Simulation summary

HfGeSiO₆ (No. 3) by r²SCAN -> conduction-band effective mass 0.61 mₑ
Cs2PbSnCl6 (P4/mmm), +2.25% shear strain between [110] and [001] by GGA-PBE (remark: doubtful: the result may have an error that comes from the set-up or the analysis) -> conduction-band effective mass 0.27 mₑ
B₂S₂Te (No. 109), pressure: 1.5 GPa by GGA-PBEsol -> conduction-band effective mass 0.91 mₑ
Sc₂O₃ (No. 167) by r²SCAN -> conduction-band effective mass 1.67 mₑ
Ge₂SnN₄ (No. 6) by GGA-PBE -> conduction-band effective mass 0.20 mₑ
LiH2OCl (Cmcm), on the lattice of LiH2OBr by GGA-PBEsol -> conduction-band effective mass 0.47 mₑ
α-Ga₂O₃, -1% strain applied along the [0001] axis by AM05 -> conduction-band effective mass 0.23 mₑ [measured: Ga2O3 (alpha (corundum, rhombohedral), R-3c): electron mass = 0.297 m_e (film, in the basal plane, infrared ellipsometry)]
As₂SiTeO₈ (No. 6) by WC -> conduction-band effective mass 0.83 mₑ
GaAlIn₂O₆ (No. 146) by mBJ -> conduction-band effective mass 0.31 mₑ
AlFe₂BiO₆ (No. 146) by GGA-PBE -> conduction-band effective mass 1.78 mₑ
ordered AlP₀.₅As₀.₅ (No. 160) by PW91 -> conduction-band effective mass 0.33 mₑ
Hf₂ScKO₆ (No. 38) by PBE+U (remark: doubtful) -> conduction-band effective mass 2.05 mₑ
TiSiO4 (P63mc) by rSCAN -> conduction-band effective mass 3.11 mₑ
NbScO₄ (No. 115), pressure: 12 GPa by GGA-PBEsol (remark: doubtful) -> conduction-band effective mass 0.58 mₑ
PbCdSSe (No. 160), (112̄0) biaxial strain, ε = +0.5% by GGA-PBE -> conduction-band effective mass 0.21 mₑ
ilmenite TiNiO₃ by AM05 -> conduction-band effective mass 2.21 mₑ